Simulation summary

| Compound | Symmetry | Case | Theory | Remark | Result | measured |
|---|---|---|---|---|---|---|
| ordered In₀.₂Ga₀.₈P₀.₄As₀.₆ | Imm2 | - | PET-OMat-S (machine-learned potential) | - | volume 23.7 Å³/atom | - |
| Hg₂ZnSe₃ | P3̄m1 | - | r2SCAN meta-GGA | - | density 8.838 g/cm³; mean distance to the nearest neighbour 2.766 Å; lattice constant a 3.946 Å; lattice constant c 9.801 Å; mean distance from the Se site to its 6 nearest neighbours 2.806 Å | - |
| Mg₄Pd₃Cu | R3̄m | - | GGA-PBEsol | - | lowest optical phonon at the zone centre (negative if imaginary) 84.17 cm⁻¹ | - |
| Y₅FeAg₄ | P4/mmm | - | MACE-MPA-0 (machine-learned potential) | - | lowest optical phonon at the zone centre (negative if imaginary) 37.44 cm⁻¹ | - |
| V₅Ru₃ | P4/mmm | - | GGA-PBEsol | - | density of states within about 0.2 eV of the Fermi level 1.073 states/eV per atom | - |
| Ti₃Mo₁₃ | Amm2 | - | HSE06 hybrid DFT | - | volume 15.4 Å³/atom | - |
| Sr2CdO2I2 | C2/m | - | rVV10 | - | elastic Debye temperature 196.5 K | - |
| MgLaNi₂Sb₂ | P3̄m1 | - | PBEsol+SOC | - | density of states within about 0.2 eV of the Fermi level 0.519 states/eV per atom | - |
| Ba₂TcSe₄ | I4/mmm | biaxially strained by +2.4% in the (100) plane | r2SCAN meta-GGA | - | volume 28.9 Å³/atom | - |
| ScSiIO₆ | P312 | - | DFT-LDA | - | calculated band gap 1.52 eV | - |
| Zr5Ti3Co2Ag6 | I4mm | at 2.5 GPa | r2SCAN meta-GGA | - | density of states within about 0.4 eV of the Fermi level 0.889 states/eV per atom; spin polarisation near the Fermi level 18.86 %; largest spin moment on one atom 1.387 μB | - |
| Mg₆SnO₈ | Fm3̄m | biaxially strained by +0.75% in the (001) plane | optB88-vdW | - | calculated band gap 3.94 eV | - |
| La₂WO₆ | Pmn2₁ | biaxially strained by -1.5% in the (001) plane | r2SCAN meta-GGA | doubtful | hole mass (harmonic mean over directions) 2.492 m_e | - |
| Li₄YSc₃Te₈ | C2/m | - | r2SCAN meta-GGA | - | volume 26.5 Å³/atom | - |
| Sn₂PtS₆ | C2/m | at 6 GPa | r²SCAN+D3(BJ) | - | hole mass (harmonic mean over directions) 0.532 m_e | - |
| Y₄AsSb₂Se | Imma | 46% unlike-species pairs, Imma ordering | r2SCAN meta-GGA | - | density of states within about 0.4 eV of the Fermi level 0.254 states/eV per atom; energy relative to the P2/m order -0.130 meV/atom | - |
| CoPd₂Zn | P4mm | biaxially strained by +1.5% in the (001) plane | MVS | - | net moment 0.50 μB/atom | - |
| TaCo₅Al₄ | P4/mmm | - | HSE06 hybrid DFT | doubtful: it includes the strain energy of another functional's geometry | energy of formation -0.37 eV/atom | - |
| HfPtSe₂Te₂ | P3̄m1 | - | rev-vdW-DF2 | - | volume 24.9 Å³/atom | - |
| Dy₂CuGa | P4/mmm | - | GGA-PBEsol | not the ground state | calculated band gap 0.00 eV | - |
| Mn₂Co₃Ge | P6₃/mmc | - | GGA-PBEsol | - | energy of formation 0.00 eV/atom | - |
| Hf2CN | P4/nmm | - | revTPSS | doubtful: it includes the strain energy of another functional's geometry | energy relative to the Pmm2 order 11.99 meV/atom | - |
| Zr₂MnIr₂CuAl₂ | Fmm2 | - | r2SCAN meta-GGA | - | density of states within about 0.4 eV of the Fermi level 0.419 states/eV per atom | - |
| YScZr₆Cu₄ | Pmm2 | - | r²SCAN+D3(BJ)-ATM | - | density of states within about 0.4 eV of the Fermi level 0.893 states/eV per atom | - |
| cubic KTaO₃ | - | - | rev-vdW-DF2 | doubtful | hole mass (harmonic mean over directions) 1.401 m_e | - |
| In2Zn2O5 | P-3m1 | - | DFT-LDA | - | energy of formation -1.58 eV/atom | - |
| InAl₂NAs₂ | P3m1 | - | GGA-PBEsol | - | calculated band gap 0.00 eV | - |
| Co3Pt5 | Cmmm | spins ferromagnetic | r2SCAN meta-GGA | - | largest spin moment on one atom 2.230 μB | - |
| CS₁₄ | R3̄m | biaxially strained by +1.5% in the (0001) plane | HSE06+D3 | - | calculated smallest direct gap 3.783 eV; hole mass (harmonic mean over directions) 2.926 m_e; energy relative to the unstrained cell 0.287 meV/atom; mean in-plane stress, positive in tension 0.165 GPa | - |
| cubic SrMoO₃ | Pm3̄m | - | PET-MAD-S 1.6 (machine-learned potential) | - | longitudinal speed of sound in a polycrystal 6.697 km/s; transverse speed of sound in a polycrystal 3.545 km/s; elastic Debye temperature 508.1 K | Debye temperature 510 K (polycrystal, 89% dense, from elastic constants, ultrasonic pulse-echo sound speeds) |
| Pu2SOF2 | I222 | - | HSE12 | - | largest spin moment on one atom 4.427 μB | - |
| tetragonal CaTiO3 | I4/mcm | +2.25% shear strain between [100] and [001] | HSE06 hybrid DFT | - | mean distance to the nearest neighbour 2.039 Å; shortest distance from Ca to its first shell of neighbours 2.436 Å; longest distance from Ca to its first shell of neighbours 2.708 Å | - |